First-principles data

[DFT-HSE06] NaLiMg₂Al(PO₄)₃ (space group Iba2, #45): calculated band gap = 7.07 eV
[DFT-HSE06] KAl₃SnBiSb₃ (space group P3m1, #156): calculated band gap = 0.78 eV
[DFT-r2SCAN] Ba₅Nb₃O₁₁ (space group P4/mmm, #123): calculated band gap = 0.00 eV
[DFT-r2SCAN] La₂Si₂O₇ (lanthanum disilicate) (space group C2/m, #12): calculated band gap = 5.09 eV
[HSE06+D3] KHTe (space group Pbca, #61): calculated band gap = 3.33 eV
[G0W0 with spin-orbit coupling] SnO (tin monoxide) (space group Pmn2₁, #31): calculated band gap = 2.39 eV [observed: SnO (P4/nmm): band gap = 0.7 eV]
[DFT-HSE06] MoP2S2 (space group P3m1): calculated band gap = 1.05 eV
[DFT-HSE06] AlSbO₄ (aluminum antimonate) (space group P2/c, #13): calculated band gap = 4.18 eV
[DFT-HSE06] CaSn4Te5 (space group Cmmm): calculated band gap = 0.50 eV
[DD-RSH-CAM with spin-orbit coupling] AgZn2GaSe4 (space group Pc): calculated band gap = 2.18 eV
[r2SCAN+rVV10] WSe₂ (tungsten diselenide) (space group P6₃mc, #186): calculated band gap = 1.14 eV [observed: WSe2 (layered bulk crystal, P63/mmc): band gap = 1.32 eV (scanning tunnelling spectroscopy)]
[DFT-HSE06] Sn₂GeO₆ (space group P4₂/mnm, #136): calculated band gap = 2.94 eV
[DFT-r2SCAN] MgNb₂O₆ (magnesium niobate) (space group R3, #146): calculated band gap = 3.86 eV [observed: MgNb2O6 (Pbcn): optical gap = 4.2 eV (single crystal, 15 K, optical absorption edge)]
[DD-r2SCANH] Co3AlO6 (space group Pc): calculated band gap = 3.10 eV
[DFT-r2SCAN] K₂NiZn₆ (space group P321, #150): calculated band gap = 0.00 eV
[DFT-PBEsol] Hf2Ru4CdTe (space group I41/amd): calculated band gap = 0.00 eV
[DFT-HSE06] ordered AgIn₀.₅Al₀.₅Te₂ (space group I4̄, #82): calculated band gap = 1.52 eV
[r2SCAN+U] Nb₃V₃O₈ (space group P1̄, #2): calculated band gap = 1.30 eV
[DFT-HSE06] Ag₂ZnGeTe₄ (space group Pc, #7): calculated band gap = 0.96 eV
[DFT-HSE06] ordered Mg₀.₅Hg₀.₂₅Cd₀.₂₅S (space group Pmm2, #25): calculated band gap = 2.53 eV
[DFT-HSE06] K₂Hf₄Mo₃Si₃O₂₄ (space group C2, #5): calculated band gap = 4.09 eV
[DFT-HSE06] MgGeTeO₆ (space group P4₂nm, #102): calculated band gap = 3.22 eV
[DFT-HSE06] Cs₃As₇ (space group Cmc2₁, #36): calculated band gap = 2.13 eV
[r2SCANh] Ag₂NiGa₂Te₅ (space group C2, #5): calculated band gap = 0.89 eV